Simulation summary

compound  symmetry  functional  result  measured
BaMg3Rh2  P4/nmm  r2SCAN meta-GGA  frequency of the highest optical mode at q = 0 neglecting LO–TO splitting 328 1/cm; wavenumber of the softest optical phonon 16 1/cm; ν(Ba) for oscillation in unison with its own images 39 1/cm  -
zinc-blende SiP  -  r2SCAN meta-GGA  frequency of the highest optical mode at q = 0 neglecting LO–TO splitting 400 1/cm; wavenumber of the softest optical phonon 400 1/cm; RMS phonon frequency 283 1/cm  SiP (Cmc21): highest zone-centre phonon = 554 cm⁻¹ (polarised Raman)
K3PtH6  Cmmm  r2SCAN meta-GGA  frequency of the highest optical mode at q = 0 neglecting LO–TO splitting 2180 1/cm; wavenumber of the softest optical phonon 45 1/cm; ν(H) for oscillation in unison with its own images 1187 1/cm  -
CaMg4Pb2Ge  Amm2  r2SCAN meta-GGA  frequency of the highest optical mode at q = 0 neglecting LO–TO splitting 270 1/cm; wavenumber of the softest optical phonon 34 1/cm; ν(Ca) for oscillation in unison with its own images 110 1/cm  -
Ta2NiH  Cc  r2SCAN meta-GGA  frequency of the highest optical mode at q = 0 neglecting LO–TO splitting 1325 1/cm; wavenumber of the softest optical phonon 64 1/cm; ν(H) for oscillation in unison with its own images 1213 1/cm  -
Lu5YPd4  P4/mmm  r2SCAN meta-GGA  frequency of the highest optical mode at q = 0 neglecting LO–TO splitting 139 1/cm; wavenumber of the softest optical phonon 31 1/cm; ν(Y) for oscillation in unison with its own images 77 1/cm  -
ScCu2Zn2Ga  Cmmm  r2SCAN meta-GGA  frequency of the highest optical mode at q = 0 neglecting LO–TO splitting 308 1/cm; wavenumber of the softest optical phonon 43 1/cm; ν(Sc) for oscillation in unison with its own images 164 1/cm  -
Pb2O(SeO3)  C2/m  r2SCAN+rVV10  frequency of the highest optical mode at q = 0 neglecting LO–TO splitting 816 1/cm; phonon frequency ω of the strongest Raman-active mode with 120 < ω < 400 cm⁻¹ 150 1/cm; scattering efficiency S of the strongest band at Raman shifts from 120 to 400 cm⁻¹ 282.6 10⁻⁹ per cm and steradian; Raman efficiency summed over all non-longitudinal modes between 120 and 400 cm⁻¹ 630.5 10⁻⁹ per cm and steradian; peak area of the strongest Raman mode in the 120–400 cm⁻¹ region normalized to the area of the entire spectrum 16 %  -
orthorhombic CaTiO3  -  r2SCAN meta-GGA  frequency of the highest optical mode at q = 0 neglecting LO–TO splitting 813 1/cm; phonon frequency ω of the strongest Raman-active mode with 120 < ω < 400 cm⁻¹ 253 1/cm; scattering efficiency S of the strongest band at Raman shifts from 120 to 400 cm⁻¹ 88.9 10⁻⁹ per cm and steradian; Raman efficiency summed over all non-longitudinal modes between 120 and 400 cm⁻¹ 291.0 10⁻⁹ per cm and steradian; peak area of the strongest Raman mode in the 120–400 cm⁻¹ region normalized to the area of the entire spectrum 17 %  -
NaIr(SO4)2  P-3  r2SCAN meta-GGA  frequency of the highest optical mode at q = 0 neglecting LO–TO splitting 1279 1/cm; position of the strongest IR band 988 1/cm; IR intensity ratio I_max/ΣI 63 %; maximum IR mode intensity 5490 km/mol per formula unit; total integrated infrared absorption intensity per unit volume 59.64 km/mol per Å³  -
KAlBr4  Pnna  r2SCAN meta-GGA  frequency of the highest optical mode at q = 0 neglecting LO–TO splitting 419 1/cm; phonon frequency ω of the strongest Raman-active mode with 120 < ω < 400 cm⁻¹ 207 1/cm; scattering efficiency S of the strongest band at Raman shifts from 120 to 400 cm⁻¹ 114.4 10⁻⁹ per cm and steradian; Raman efficiency summed over all non-longitudinal modes between 120 and 400 cm⁻¹ 135.4 10⁻⁹ per cm and steradian; peak area of the strongest Raman mode in the 120–400 cm⁻¹ region normalized to the area of the entire spectrum 47 %  -
RbSbCl2F4  C2/m  r2SCAN meta-GGA  frequency of the highest optical mode at q = 0 neglecting LO–TO splitting 605 1/cm; phonon frequency ω of the strongest Raman-active mode with 120 < ω < 400 cm⁻¹ 325 1/cm; scattering efficiency S of the strongest band at Raman shifts from 120 to 400 cm⁻¹ 59.3 10⁻⁹ per cm and steradian; Raman efficiency summed over all non-longitudinal modes between 120 and 400 cm⁻¹ 107.9 10⁻⁹ per cm and steradian; peak area of the strongest Raman mode in the 120–400 cm⁻¹ region normalized to the area of the entire spectrum 25 %  -
K3PdC2  P-31m  r2SCAN meta-GGA  frequency of the highest optical mode at q = 0 neglecting LO–TO splitting 1836 1/cm; wavenumber of the softest optical phonon 33 1/cm; RMS phonon frequency 482 1/cm  -
LaPtSi  P-6m2  r2SCAN meta-GGA  frequency of the highest optical mode at q = 0 neglecting LO–TO splitting 311 1/cm  -
SrCd2Ga2  I4/mmm  r2SCAN meta-GGA  frequency of the highest optical mode at q = 0 neglecting LO–TO splitting 214 1/cm; wavenumber of the softest optical phonon 67 1/cm; ν(Sr) for oscillation in unison with its own images 96 1/cm  -
Cs2Mg(CO3)2  R-3m  r2SCAN meta-GGA  frequency of the highest optical mode at q = 0 neglecting LO–TO splitting 1417 1/cm; phonon frequency ω of the strongest Raman-active mode with 120 < ω < 400 cm⁻¹ 139 1/cm; scattering efficiency S of the strongest band at Raman shifts from 120 to 400 cm⁻¹ 93.1 10⁻⁹ per cm and steradian; Raman efficiency summed over all non-longitudinal modes between 120 and 400 cm⁻¹ 99.0 10⁻⁹ per cm and steradian; peak area of the strongest Raman mode in the 120–400 cm⁻¹ region normalized to the area of the entire spectrum 37 %  -
CsPO2S  P21/c  r2SCAN+rVV10  frequency of the highest optical mode at q = 0 neglecting LO–TO splitting 1201 1/cm; scattering efficiency S of the strongest band at Raman shifts from 120 to 400 cm⁻¹ 31.9 10⁻⁹ per cm and steradian; Raman efficiency summed over all non-longitudinal modes between 120 and 400 cm⁻¹ 123.0 10⁻⁹ per cm and steradian; peak area of the strongest Raman mode in the 120–400 cm⁻¹ region normalized to the area of the entire spectrum 10 %  -
ThC2  P4_2/mmc  r2SCAN meta-GGA  frequency of the highest optical mode at q = 0 neglecting LO–TO splitting 1528 1/cm; wavenumber of the softest optical phonon -483 1/cm  -
LiReO4  P2/c  r2SCAN+rVV10  frequency of the highest optical mode at q = 0 neglecting LO–TO splitting 986 1/cm; phonon frequency ω of the strongest Raman-active mode with 700 < ω < 1400 cm⁻¹ 986 1/cm; scattering efficiency S of the strongest band at Raman shifts from 700 to 1400 cm⁻¹ 754.0 10⁻⁹ per cm and steradian; Raman efficiency summed over all non-longitudinal modes between 700 and 1400 cm⁻¹ 1335.6 10⁻⁹ per cm and steradian; peak area of the strongest Raman mode in the 700–1400 cm⁻¹ region normalized to the area of the entire spectrum 24 %  -
BaPd3As2  P6/mmm  r2SCAN meta-GGA  frequency of the highest optical mode at q = 0 neglecting LO–TO splitting 168 1/cm; wavenumber of the softest optical phonon 53 1/cm; ν(Ba) for oscillation in unison with its own images 74 1/cm  -
pyrochlore La2Ti2O7  Fd-3m  r2SCAN meta-GGA  frequency of the highest optical mode at q = 0 neglecting LO–TO splitting 716 1/cm  -
Ba(ClO3)2·H2O  C2/c  r2SCAN meta-GGA  frequency of the highest optical mode at q = 0 neglecting LO–TO splitting 3717 1/cm; phonon frequency ω of the strongest Raman-active mode with 700 < ω < 1400 cm⁻¹ 937 1/cm; scattering efficiency S of the strongest band at Raman shifts from 700 to 1400 cm⁻¹ 101.4 10⁻⁹ per cm and steradian; Raman efficiency summed over all non-longitudinal modes between 700 and 1400 cm⁻¹ 203.3 10⁻⁹ per cm and steradian; peak area of the strongest Raman mode in the 700–1400 cm⁻¹ region normalized to the area of the entire spectrum 26 %  highest zone-centre phonon = 3582 cm⁻¹ (90 K, vibrational spectroscopy)
CsRb(N3)2  P4/mbm  r2SCAN meta-GGA  frequency of the highest optical mode at q = 0 neglecting LO–TO splitting 2106 1/cm; phonon frequency ω of the strongest Raman-active mode with 120 < ω < 400 cm⁻¹ 149 1/cm; scattering efficiency S of the strongest band at Raman shifts from 120 to 400 cm⁻¹ 500.8 10⁻⁹ per cm and steradian; Raman efficiency summed over all non-longitudinal modes between 120 and 400 cm⁻¹ 502.3 10⁻⁹ per cm and steradian; peak area of the strongest Raman mode in the 120–400 cm⁻¹ region normalized to the area of the entire spectrum 36 %  -
CaLaH5  R-3m  r2SCAN meta-GGA  frequency of the highest optical mode at q = 0 neglecting LO–TO splitting 1156 1/cm; position of the strongest IR band 622 1/cm; IR intensity ratio I_max/ΣI 63 %; maximum IR mode intensity 11957 km/mol per formula unit; total integrated infrared absorption intensity per unit volume 220.17 km/mol per Å³  -
Cs2TiO3  Cmcm  r2SCAN meta-GGA  frequency of the highest optical mode at q = 0 neglecting LO–TO splitting 843 1/cm; phonon frequency ω of the strongest Raman-active mode with 120 < ω < 400 cm⁻¹ 196 1/cm; scattering efficiency S of the strongest band at Raman shifts from 120 to 400 cm⁻¹ 81.0 10⁻⁹ per cm and steradian; Raman efficiency summed over all non-longitudinal modes between 120 and 400 cm⁻¹ 181.7 10⁻⁹ per cm and steradian; peak area of the strongest Raman mode in the 120–400 cm⁻¹ region normalized to the area of the entire spectrum 20 %  -
BaCd2Tl2  I4/mmm  r2SCAN meta-GGA  frequency of the highest optical mode at q = 0 neglecting LO–TO splitting 142 1/cm; wavenumber of the softest optical phonon 35 1/cm; ν(Ba) for oscillation in unison with its own images 60 1/cm  -
jadeite (NaAlSi2O6)  C2/c  r2SCAN meta-GGA  frequency of the highest optical mode at q = 0 neglecting LO–TO splitting 1085 1/cm; phonon frequency ω of the strongest Raman-active mode with 700 < ω < 1400 cm⁻¹ 1041 1/cm; scattering efficiency S of the strongest band at Raman shifts from 700 to 1400 cm⁻¹ 8.6 10⁻⁹ per cm and steradian; Raman efficiency summed over all non-longitudinal modes between 700 and 1400 cm⁻¹ 15.6 10⁻⁹ per cm and steradian; peak area of the strongest Raman mode in the 700–1400 cm⁻¹ region normalized to the area of the entire spectrum 13 %  -
NaCu4As2  R-3m  r2SCAN meta-GGA  frequency of the highest optical mode at q = 0 neglecting LO–TO splitting 230 1/cm; wavenumber of the softest optical phonon 61 1/cm; ν(Na) for oscillation in unison with its own images 126 1/cm  -
IrS2  Pa-3  r2SCAN meta-GGA  frequency of the highest optical mode at q = 0 neglecting LO–TO splitting 417 1/cm; wavenumber of the softest optical phonon 107 1/cm; RMS phonon frequency 284 1/cm  -
LaPt2CdIn  I-4m2  r2SCAN meta-GGA  frequency of the highest optical mode at q = 0 neglecting LO–TO splitting 160 1/cm; wavenumber of the softest optical phonon 54 1/cm; ν(La) for oscillation in unison with its own images 72 1/cm  -
NaSn2As2  R-3m  r2SCAN meta-GGA  frequency of the highest optical mode at q = 0 neglecting LO–TO splitting 211 1/cm; wavenumber of the softest optical phonon 27 1/cm; ν(Na) for oscillation in unison with its own images 123 1/cm  highest zone-centre phonon = 228 cm⁻¹ (rhombohedral layered Zintl phase, polarized Raman)
Na8Ir(HF2)F10  C2/m  r2SCAN meta-GGA  frequency of the highest optical mode at q = 0 neglecting LO–TO splitting 1329 1/cm; position of the strongest IR band 1024 1/cm; IR intensity ratio I_max/ΣI 56 %; maximum IR mode intensity 5773 km/mol per formula unit; total integrated infrared absorption intensity per unit volume 36.38 km/mol per Å³  -